Relaxed structures from a DFT study of Pd on Si's site in Si (Fd-3m)

They can include metastable forms and reference structures, such as a clean host or a free molecule. Learned potentials proposed many of the starting structures, and made any amorphous part.

A periodic cell (PdSi53), relaxed in HSE06:
54
Lattice="8.1665 -8.1665 0 8.1665 0 8.1665 0 -8.1665 8.1665" pbc="T T T"
Si 4.763 -3.403 2.038
Si 7.533 -6.174 2.094
Si 1.999 -0.627 2.096
Si 8.829 -10.206 3.415
Si 6.123 -7.503 3.417
Si 3.4 -4.766 3.399
Si 7.48 -8.852 4.781
Si 4.763 -6.117 4.759
Si 10.219 -6.115 4.785
Si 2.049 -3.404 4.76
Si 7.477 -3.402 4.758
Si 4.764 -0.689 4.758
Si 8.847 -12.934 6.116
Si 6.117 -10.216 6.138
Si 11.572 -10.212 6.129
Si 3.402 -7.484 6.114
Si 8.848 -7.484 6.132
Si 6.12 -4.761 6.129
Si 7.498 -11.572 7.479
Si 4.762 -8.834 7.478
Si 10.211 -8.848 7.482
Si 2.068 -6.106 7.466
Si 7.486 -6.121 7.482
Si 12.934 -6.134 7.478
Si 4.763 -3.403 7.488
Si 10.199 -3.396 7.48
Si 7.454 -0.703 7.459
Pd 8.844 -15.657 8.796
Si 6.166 -12.97 8.83
Si 11.571 -12.931 8.828
Si 3.364 -10.165 8.83
Si 8.852 -10.211 8.849
Si 14.288 -10.208 8.828
Si 6.124 -7.481 8.849
Si 11.572 -7.489 8.849
Si 8.843 -4.758 8.85
Si 10.217 -11.575 10.195
Si 12.939 -8.85 10.196
Si 7.488 -8.846 10.197
Si 4.76 -6.116 10.196
Si 10.208 -6.124 10.196
Si 7.481 -3.39 10.195
Si 11.575 -15.629 11.584
Si 8.871 -12.929 11.581
Si 14.292 -12.925 11.561
Si 6.127 -10.206 11.563
Si 11.573 -10.209 11.562
Si 8.848 -7.485 11.562
Si 12.933 -11.567 12.921
Si 10.211 -8.845 12.915
Si 7.487 -6.123 12.915
Si 14.29 -15.65 14.275
Si 11.581 -12.917 14.305
Si 8.85 -10.205 14.278

A periodic cell (PdSi53, charge +2), relaxed in DD-RSH-CAM:
54
Lattice="8.1665 -8.1665 0 8.1665 0 8.1665 0 -8.1665 8.1665" pbc="T T T"
Si 7.417 -6.057 2.092
Si 4.763 -3.403 2.082
Si 2.115 -0.743 2.091
Si 8.811 -10.226 3.409
Si 6.102 -7.519 3.413
Si 3.385 -4.78 3.404
Si 7.493 -8.839 4.767
Si 4.748 -6.105 4.781
Si 10.205 -6.13 4.769
Si 2.063 -3.413 4.78
Si 7.461 -3.392 4.778
Si 4.778 -0.702 4.779
Si 8.795 -12.944 6.13
Si 6.123 -10.207 6.104
Si 11.568 -10.205 6.141
Si 3.39 -7.54 6.129
Si 8.847 -7.484 6.127
Si 6.125 -4.767 6.14
Si 7.49 -11.536 7.474
Si 4.797 -8.842 7.477
Si 10.204 -8.842 7.478
Si 2.05 -6.121 7.467
Si 7.492 -6.126 7.479
Si 12.9 -6.125 7.478
Si 4.763 -3.403 7.479
Si 10.207 -3.432 7.476
Si 7.472 -0.69 7.456
Si 6.109 -12.909 8.786
Si 3.423 -10.225 8.786
Si 8.854 -10.201 8.845
Si 6.137 -7.481 8.846
Si 11.559 -7.489 8.845
Si 8.842 -4.769 8.846
Pd 8.842 -15.657 8.913
Si 11.565 -12.936 8.852
Si 14.293 -10.203 8.852
Si 10.216 -11.556 10.187
Si 7.494 -8.843 10.191
Si 12.921 -8.846 10.188
Si 4.779 -6.119 10.186
Si 10.203 -6.127 10.192
Si 7.483 -3.409 10.187
Si 11.594 -15.612 11.577
Si 8.89 -12.909 11.574
Si 14.286 -12.92 11.558
Si 6.142 -10.191 11.567
Si 11.58 -10.213 11.559
Si 8.848 -7.485 11.551
Si 12.932 -11.568 12.914
Si 10.21 -8.845 12.889
Si 7.488 -6.122 12.89
Si 14.302 -15.595 14.29
Si 11.573 -12.927 14.272
Si 8.904 -10.196 14.291

A periodic cell (PdSi53, charge +1, net moment 1 μB), relaxed in DD-RSH-CAM:
54
Lattice="8.1665 -8.1665 0 8.1665 0 8.1665 0 -8.1665 8.1665" pbc="T T T"
Si 7.466 -6.12 2.029
Si 2.041 -0.687 2.027
Si 4.761 -3.397 2.061
Si 8.825 -10.206 3.385
Si 6.115 -7.497 3.386
Si 3.394 -4.766 3.399
Si 7.485 -8.837 4.75
Si 4.764 -6.108 4.76
Si 10.203 -6.124 4.751
Si 2.054 -3.395 4.76
Si 7.468 -3.397 4.763
Si 4.76 -0.689 4.761
Si 8.843 -12.923 6.14
Si 6.128 -10.198 6.111
Si 11.564 -10.2 6.129
Si 3.406 -7.48 6.139
Si 8.844 -7.481 6.114
Si 6.125 -4.763 6.128
Si 7.493 -11.542 7.476
Si 4.786 -8.832 7.475
Si 10.201 -8.836 7.476
Si 7.489 -6.124 7.476
Si 12.902 -6.125 7.477
Si 2.117 -6.049 7.513
Si 4.763 -3.397 7.471
Si 10.2 -3.421 7.478
Si 7.412 -0.74 7.536
Pd 8.848 -15.641 8.77
Si 6.117 -12.919 8.794
Si 3.407 -10.206 8.793
Si 8.85 -10.193 8.849
Si 6.135 -7.477 8.85
Si 11.555 -7.485 8.849
Si 11.605 -12.888 8.863
Si 14.248 -10.24 8.87
Si 8.839 -4.768 8.85
Si 10.216 -11.544 10.202
Si 7.494 -8.834 10.205
Si 12.906 -8.849 10.206
Si 4.783 -6.109 10.202
Si 10.199 -6.126 10.206
Si 7.475 -3.417 10.205
Si 11.569 -15.627 11.546
Si 8.867 -12.926 11.545
Si 14.296 -12.931 11.592
Si 6.131 -10.194 11.564
Si 11.559 -10.198 11.591
Si 8.846 -7.48 11.581
Si 12.928 -11.563 12.93
Si 10.202 -8.83 12.947
Si 7.494 -6.126 12.948
Si 14.289 -15.638 14.31
Si 11.561 -12.929 14.275
Si 8.857 -10.198 14.312

A periodic cell (PdSi53, charge -1, net moment 1 μB), relaxed in DD-RSH-CAM:
54
Lattice="8.1665 -8.1665 0 8.1665 0 8.1665 0 -8.1665 8.1665" pbc="T T T"
Si 7.583 -6.251 2.012
Si 4.764 -3.402 2.013
Si 1.933 -0.563 2.011
Si 8.845 -10.178 3.378
Si 6.142 -7.492 3.384
Si 3.409 -4.757 3.396
Si 4.78 -6.124 4.737
Si 2.039 -3.387 4.736
Si 7.489 -3.414 4.741
Si 4.751 -0.68 4.74
Si 7.479 -8.853 4.762
Si 10.216 -6.117 4.766
Si 8.91 -12.929 6.138
Si 6.125 -10.212 6.141
Si 11.57 -10.211 6.118
Si 8.847 -7.487 6.125
Si 3.414 -7.425 6.132
Si 6.122 -4.761 6.12
Si 7.512 -11.577 7.473
Si 4.762 -8.822 7.47
Si 10.21 -8.85 7.48
Si 2.135 -6.051 7.531
Si 7.486 -6.121 7.48
Si 12.931 -6.144 7.474
Si 4.763 -3.402 7.476
Si 10.188 -3.394 7.477
Si 7.396 -0.749 7.556
Pd 8.85 -15.647 8.651
Si 6.181 -12.988 8.821
Si 11.615 -12.889 8.843
Si 3.35 -10.147 8.821
Si 14.242 -10.254 8.851
Si 8.854 -10.211 8.857
Si 6.126 -7.479 8.857
Si 11.568 -7.492 8.858
Si 8.84 -4.761 8.858
Si 10.226 -11.569 10.209
Si 12.923 -8.863 10.214
Si 7.493 -8.842 10.208
Si 4.771 -6.106 10.211
Si 10.203 -6.127 10.21
Si 7.472 -3.402 10.213
Si 11.549 -15.643 11.548
Si 8.853 -12.962 11.541
Si 14.31 -12.945 11.603
Si 6.121 -10.213 11.561
Si 11.55 -10.195 11.604
Si 8.848 -7.485 11.593
Si 12.932 -11.568 12.934
Si 10.2 -8.829 12.978
Si 7.503 -6.134 12.978
Si 14.287 -15.699 14.304
Si 11.57 -12.925 14.306
Si 8.798 -10.201 14.311

A periodic cell (PdSi53, charge -2), relaxed in DD-RSH-CAM:
54
Lattice="8.1665 -8.1665 0 8.1665 0 8.1665 0 -8.1665 8.1665" pbc="T T T"
Si 4.762 -3.404 1.996
Si 7.638 -6.293 2.093
Si 1.894 -0.505 2.093
Si 8.85 -10.176 3.408
Si 6.144 -7.489 3.419
Si 3.408 -4.754 3.396
Si 4.769 -6.127 4.742
Si 2.036 -3.393 4.743
Si 7.489 -3.414 4.736
Si 4.754 -0.68 4.738
Si 7.474 -8.861 4.793
Si 10.229 -6.105 4.8
Si 8.909 -12.941 6.112
Si 11.582 -10.223 6.125
Si 8.847 -7.482 6.144
Si 3.399 -7.429 6.107
Si 6.111 -4.753 6.122
Si 6.115 -10.223 6.167
Si 7.512 -11.607 7.477
Si 10.217 -8.856 7.485
Si 4.732 -8.823 7.474
Si 2.058 -6.126 7.485
Si 7.478 -6.111 7.488
Si 12.965 -6.148 7.472
Si 4.764 -3.405 7.511
Si 10.184 -3.36 7.476
Si 7.462 -0.684 7.473
Pd 8.842 -15.657 8.734
Si 11.562 -12.943 8.791
Si 14.298 -10.192 8.79
Si 6.221 -13.03 8.863
Si 8.853 -10.225 8.853
Si 3.307 -10.106 8.864
Si 6.112 -7.481 8.853
Si 11.586 -7.491 8.852
Si 8.844 -4.742 8.855
Si 10.222 -11.601 10.198
Si 12.961 -8.856 10.2
Si 7.487 -8.849 10.198
Si 4.742 -6.107 10.198
Si 10.21 -6.123 10.196
Si 7.476 -3.362 10.195
Si 11.555 -15.64 11.585
Si 8.854 -12.961 11.579
Si 14.302 -12.928 11.565
Si 6.116 -10.218 11.557
Si 11.565 -10.204 11.564
Si 8.848 -7.485 11.572
Si 12.934 -11.565 12.927
Si 10.207 -8.845 12.94
Si 7.49 -6.124 12.94
Si 14.289 -15.708 14.264
Si 11.586 -12.908 14.336
Si 8.786 -10.201 14.27

A periodic cell (PdSi53, net moment 2 μB), relaxed in DD-RSH-CAM:
54
Lattice="8.1665 -8.1665 0 8.1665 0 8.1665 0 -8.1665 8.1665" pbc="T T T"
Si 4.763 -3.403 2.039
Si 7.532 -6.173 2.091
Si 2 -0.627 2.093
Si 8.83 -10.206 3.413
Si 6.123 -7.502 3.415
Si 3.399 -4.767 3.4
Si 7.48 -8.852 4.78
Si 4.762 -6.118 4.76
Si 10.219 -6.115 4.784
Si 2.048 -3.405 4.761
Si 7.477 -3.402 4.759
Si 4.765 -0.689 4.758
Si 8.849 -12.936 6.118
Si 6.117 -10.216 6.137
Si 11.573 -10.213 6.13
Si 3.4 -7.483 6.115
Si 8.848 -7.484 6.132
Si 6.12 -4.761 6.13
Si 7.498 -11.572 7.478
Si 4.763 -8.834 7.477
Si 10.211 -8.848 7.481
Si 2.062 -6.111 7.47
Si 7.486 -6.121 7.482
Si 12.934 -6.134 7.477
Si 4.763 -3.403 7.49
Si 10.198 -3.397 7.479
Si 7.459 -0.698 7.463
Pd 8.844 -15.657 8.802
Si 6.165 -12.97 8.829
Si 11.568 -12.934 8.826
Si 3.365 -10.165 8.83
Si 8.852 -10.211 8.849
Si 14.291 -10.206 8.825
Si 6.124 -7.481 8.849
Si 11.573 -7.49 8.849
Si 8.843 -4.758 8.85
Si 10.218 -11.576 10.194
Si 12.941 -8.851 10.195
Si 7.489 -8.845 10.196
Si 4.759 -6.116 10.195
Si 10.208 -6.124 10.195
Si 7.481 -3.389 10.194
Si 11.574 -15.629 11.582
Si 8.87 -12.93 11.579
Si 14.292 -12.925 11.561
Si 6.128 -10.205 11.564
Si 11.573 -10.208 11.561
Si 8.848 -7.485 11.563
Si 12.933 -11.567 12.92
Si 10.211 -8.845 12.916
Si 7.487 -6.122 12.915
Si 14.291 -15.651 14.276
Si 11.581 -12.917 14.305
Si 8.849 -10.204 14.279

A periodic cell (PdSi53), relaxed in DD-RSH-CAM with forces of up to 0.18 eV/Å left:
54
Lattice="8.1665 -8.1665 0 8.1665 0 8.1665 0 -8.1665 8.1665" pbc="T T T"
Si 7.529 -6.203 1.94
Si 1.98 -0.619 1.937
Si 4.765 -3.401 2.033
Si 8.843 -10.179 3.343
Si 6.142 -7.493 3.349
Si 3.405 -4.761 3.396
Si 7.487 -8.845 4.729
Si 4.786 -6.125 4.731
Si 10.206 -6.127 4.732
Si 2.039 -3.385 4.734
Si 7.488 -3.41 4.746
Si 4.75 -0.68 4.742
Si 6.139 -10.199 6.116
Si 11.558 -10.2 6.11
Si 8.845 -7.487 6.104
Si 6.134 -4.773 6.111
Si 8.915 -12.931 6.173
Si 3.419 -7.417 6.163
Si 4.759 -3.407 7.438
Si 7.513 -11.554 7.468
Si 4.788 -8.821 7.464
Si 10.202 -8.841 7.472
Si 7.494 -6.129 7.472
Si 12.906 -6.14 7.472
Si 10.191 -3.418 7.475
Si 2.191 -6.001 7.604
Si 7.337 -0.804 7.652
Pd 8.847 -15.648 8.594
Si 6.14 -12.944 8.784
Si 3.395 -10.187 8.783
Si 11.662 -12.841 8.885
Si 14.183 -10.313 8.898
Si 8.854 -10.198 8.858
Si 6.14 -7.479 8.857
Si 11.554 -7.493 8.858
Si 8.84 -4.774 8.858
Si 10.228 -11.541 10.217
Si 12.891 -8.868 10.223
Si 7.5 -8.835 10.216
Si 4.8 -6.103 10.217
Si 10.199 -6.131 10.217
Si 7.467 -3.434 10.223
Si 11.547 -15.642 11.511
Si 8.854 -12.962 11.507
Si 14.319 -12.959 11.638
Si 6.127 -10.206 11.563
Si 11.536 -10.185 11.638
Si 8.849 -7.484 11.611
Si 12.932 -11.568 12.94
Si 10.192 -8.814 13.014
Si 7.515 -6.145 13.014
Si 14.292 -15.698 14.346
Si 11.557 -12.938 14.28
Si 8.803 -10.19 14.356

A periodic cell (PdSi53, charge +1, atomic moments summing to 0.5 μB), relaxed in r2SCAN:
54
Lattice="8.1665 -8.1665 0 8.1665 0 8.1665 0 -8.1665 8.1665" pbc="T T T"
Si 7.461 -6.117 2.05
Si 2.049 -0.694 2.047
Si 4.765 -3.397 2.073
Si 8.827 -10.204 3.398
Si 6.119 -7.499 3.399
Si 3.395 -4.768 3.408
Si 7.486 -8.839 4.763
Si 4.762 -6.113 4.77
Si 10.21 -6.121 4.762
Si 2.051 -3.401 4.77
Si 7.476 -3.391 4.772
Si 4.77 -0.684 4.77
Si 8.846 -12.929 6.149
Si 6.128 -10.203 6.119
Si 11.567 -10.199 6.131
Si 3.404 -7.481 6.147
Si 8.848 -7.48 6.118
Si 6.128 -4.763 6.132
Si 7.497 -11.545 7.481
Si 4.788 -8.832 7.479
Si 10.205 -8.836 7.481
Si 2.116 -6.055 7.518
Si 7.493 -6.123 7.48
Si 12.907 -6.123 7.482
Si 4.768 -3.394 7.479
Si 10.205 -3.418 7.484
Si 7.424 -0.732 7.542
Pd 8.854 -15.639 8.794
Si 6.123 -12.921 8.8
Si 3.41 -10.203 8.799
Si 11.605 -12.892 8.861
Si 8.852 -10.194 8.851
Si 14.259 -10.234 8.871
Si 6.138 -7.478 8.851
Si 11.561 -7.483 8.852
Si 8.846 -4.768 8.852
Si 10.216 -11.548 10.203
Si 7.495 -8.836 10.206
Si 12.911 -8.845 10.209
Si 4.783 -6.115 10.204
Si 10.204 -6.124 10.207
Si 7.484 -3.414 10.207
Si 11.57 -15.627 11.556
Si 8.872 -12.929 11.556
Si 14.301 -12.933 11.59
Si 6.137 -10.192 11.572
Si 11.562 -10.198 11.591
Si 8.849 -7.48 11.576
Si 12.933 -11.564 12.928
Si 10.203 -8.826 12.946
Si 7.501 -6.129 12.947
Si 14.299 -15.635 14.32
Si 11.569 -12.924 14.282
Si 8.864 -10.192 14.321
